[PBEsol] Ge₃N₄ [#159], -1.2% uniaxial strain along [11-20]: lowest zone-center optical phonon frequency (negative if imaginary) = 110.8 cm⁻¹, average electronic part of the relative permittivity = 5.173, direction-averaged n(0) = 2.275; vs lab value: unstrained Ge3N4 (Fd-3m): refractive index 2.4 (Brillouin scattering combined with laser ultrasonics)
[PBEsol] LiNaO₄Se [#82]: lowest zone-center optical phonon frequency (negative if imaginary) = 116.5 cm⁻¹
[PBEsol] AuBaZn₂ [#160]: lowest zone-center optical phonon frequency (negative if imaginary) = 52.43 cm⁻¹, phonon-limited in-plane resistivity ρab at 300 K = 25.75 micro-ohm cm, e-ph resistivity at 300 K (I ∥ c) = 78.83 micro-ohm cm, λe-ph = 0.686, electron mean free path (EMFP) at 300 K = 4.640 nm
[PBEsol] Ba₂Ge₂RhRu [#115]: lowest zone-center optical phonon frequency (negative if imaginary) = 72.06 cm⁻¹